We ran HSE on tetragonal AlGaZnSe4 (I-4) and found that its computed minimum vertical band gap is 3.005 eV.
When Ge3Si (P3m1) (-1.5% uniaxial strain along [0001]) is calculated with LDA, the lowest zone-centre optic mode frequency (negative when imaginary) is 53.20 cm^-1.
When trigonal ordered In0.5Ga0.5Sb (P3m1) (+2% [11-20] uniaxial strain, lateral dimensions fixed) is calculated with PBE+D3 (remark: without LO-TO splitting), the top zone-centre optical mode is 215 cm^-1.
We ran GGA-PBEsol on orthorhombic Ga4Na9 (Cmcm) (under an applied pressure of 2 GPa) (remark: doubtful) and found that its density of states within about 0.4 eV of the Fermi energy is 0.396 states/eV per atom.
When unstrained Li2TeO3 (C2/m) is measured, the volume is 27.53 Å³/atom (diffraction). We ran LDA on Li2TeO3 (Cc) (+0.5% biaxial strain in the (100) plane) and found that its V/N is 11.8 Å³ per atom.
We ran GGA-PBE on CdZnTe2 (P3m1) and found that its V/N is 32.8 Å³ per atom.
In experiments on Lu2Ni3Si5 (Ibam), a = 9.604, b = 11.014, c = 5.512 Å (powder, X-ray diffraction, on the paper's own axes). We ran GGA-PBE on Lu2Ni3Si5 (Ibam) and found that its density is 7.529 g/cm^3, its mean nearest-neighbor separation is 2.385 Å, its lattice constant a is 9.576 Å, its b lattice parameter is 10.96 Å, its lattice parameter c is 5.604 Å and its mean first-shell distance at the Ni site is 2.389 Å.
When brookite TiO2 (Pbca) (+0.5% biaxial strain in the (001) plane) is calculated with Buckingham (force field), the E_strain is 0.486 meV atom⁻¹ and the average in-plane stress (σ_xx + σ_yy)/2 (tensile > 0) is 1.461 GPa.
When a two-dimensional structure of ordered In0.5Ga0.5S is calculated with PBE+D3(BJ), the computed minimum vertical band gap is 2.126 eV.
When wurtzite ZnS is calculated with optB88-vdW, the lowest zone-centre optic mode frequency (negative when imaginary) is 46.67 cm^-1.
When orthorhombic MgCaAsBr (Pmm2) is calculated with GGA-PBEsol (remark: doubtful: differences from other cells or methods may come from unequal k-meshes, smearings or other settings), the total (electronic + ionic) dielectric constant is 9.4.
As measured, InS (Pnnm) has a formation enthalpy of -33.6 kcal/mol (298 K, combustion calorimetry). When cubic InS (Fm-3m) is calculated with GGA-PBE, the heat of formation is -0.40 eV atom⁻¹.
When tetragonal Ag4AsI (I4/mmm) is calculated with GGA-PBE, the density of states within about 0.2 eV of the Fermi energy is 0.366 states/eV per atom.
When Ge2Sb2Se2Te3 (Cm) (+2.4% biaxial strain in the (001) plane, other dimensions held) is calculated with MACE-MPA-0 (machine-learned potential), the E_strain is 6.607 meV atom⁻¹ and the average in-plane stress (σ_xx + σ_yy)/2 (tensile > 0) is 1.253 GPa.
When ScCu2InO4 (P-3m1) is calculated with GGA-PBEsol, the V/N is 13.3 Å³ per atom.
When VWMo2Si8 (I-4m2) is calculated with PET-OMAD-S (machine-learned potential), the lowest zone-centre optic mode frequency (negative when imaginary) is 162.8 cm^-1.
We ran GLLB-SC on orthorhombic AlB3N4 (Imm2) (under an applied pressure of 1.5 GPa) and found that its computed minimum vertical band gap is 5.518 eV.
We ran GGA-PBE on Co4NiSi10 (R-3m) and found that its computed bandgap is 0.00 eV.
We ran HSE on tetragonal TiZrPb2O6 (P4/mmm) and found that its computed bandgap is 2.89 eV.
When monoclinic NiFeRu2 (C2/m) (biaxial ε_∥ = -1.2%, (001) plane) is calculated with GGA-PBEsol, the V/N is 12.0 Å³ per atom.
When cubic Sn3Ga (Fm-3m) is calculated with r²SCAN, the V/N is 25.1 Å³ per atom.
We ran GGA-PBEsol on monoclinic Zr2Hf2Si3Ge (Pm) (biaxial ε_∥ = -1.2%, (001) plane) and found that its density of states within about 0.2 eV of the Fermi energy is 0.265 states/eV per atom, its E_strain is 4.238 meV atom⁻¹ and its average in-plane stress (σ_xx + σ_yy)/2 (tensile > 0) is -3.309 GPa.
When hexagonal ZnPbSe2 (P-6m2) is calculated with PBE+D3(BJ), the computed bandgap is 0.15 eV.
We ran GGA-PBE on tetragonal V2CsP2 (I4/mmm) (lattice fixed to that of CsMn2P2) and found that its mean nearest-neighbor separation is 2.597 Å and its avg. NN distance at the V site (4 neighbors) is 2.356 Å.